## cubic PdCu3 (Pm-3m), keeping the AuCu3 lattice
LDA+SOC results
remark: doubtful
density of states at the Fermi level: 0.433 states/eV per atom
mean Fermi velocity: 6.322 10⁵ m/s

## cubic MoC (F-43m)
rev-vdW-DF2 results
density of states within about 0.2 eV of the Fermi level: 0.636 states/eV per atom
mean Fermi velocity: 3.764 10⁵ m/s

## tetragonal TiNiCuAl (P4mm), (001) biaxial strain, ε = -1.2%
EAM (force field) results
remark: doubtful: it relaxed to a cell whose proportions differ from the given one's by over 8%
energy relative to the unstrained cell: 0.644 meV/atom
mean in-plane stress, positive in tension: -0.580 GPa

## orthorhombic NiCr2O4 (Imma)
PET-OMat-S (machine-learned potential) results
remark: doubtful
volume: 11 Å³/atom
observed: NiCr2O4 (I41/amd): volume 10.22 Å³/atom (200 K, diffraction)

## Mo3HfS8 (P-6m2)
r2SCAN+D3(BJ) results
volume: 19 Å³/atom

## high quartz (SiO2), ε_[11-20] = -1%, uniaxial
DFT (r2SCAN) results
calculated band gap: 6.3 eV
observed: unstrained SiO2 (hexagonal, P3121): band gap 8.9 eV (direct)

## rhombohedral Sc2CS (R3m)
DFT (PBEsol) results
hole mass (harmonic mean over directions): 1.056 m_e

## orthorhombic Hf2TiSnO8 (Immm), ε_[010] = -0.75%, uniaxial
DFT (PBEsol) results
hole mass (harmonic mean over directions): 1.795 m_e
energy relative to the unstrained cell: 0.834 meV/atom
uniaxial stress, positive in tension: -2.687 GPa

## orthorhombic MoW (Cmmm)
SevenNet-l3i5 (machine-learned potential) results
lowest optical phonon at the zone centre (negative if imaginary): 125.7 cm⁻¹

## monoclinic Sn3SiO8 (C2/m), (001) biaxial strain, ε = +1%
DFT (r2SCAN) results
electron effective mass: 0.25 m_e

## cubic Li3Bi, (001) biaxial strain, ε = +2.4%
CHGNet 0.3.0 (machine-learned potential) results
energy relative to the unstrained cell: -1.380 meV/atom
mean in-plane stress, positive in tension: -0.616 GPa

## AlSb (F-43m)
PBEsol+D3(BJ) results
bulk modulus: 58 GPa
observed: bulk modulus 57.3 GPa (4-coordinated)

## monoclinic BaCaSn2O6 (Pm)
SevenNet-l3i5 (machine-learned potential) results
formation energy: -2.1 eV/atom

## rhombohedral WMoS4 (R3m)
GFN1-xTB (tight binding) results
remark: doubtful: it relaxed to a cell whose proportions differ from the given one's by over 8%
volume: 17 Å³/atom

## Ruddlesden-Popper Ba2SnO4 (I4/mmm), +3% biaxial strain in the (110) plane
PBE0@PBE results
calculated smallest direct gap: 4.997 eV

## tetragonal Zr3GeO8 (P-4m2)
DFT (PBEsol) results
calculated smallest direct gap: 1.090 eV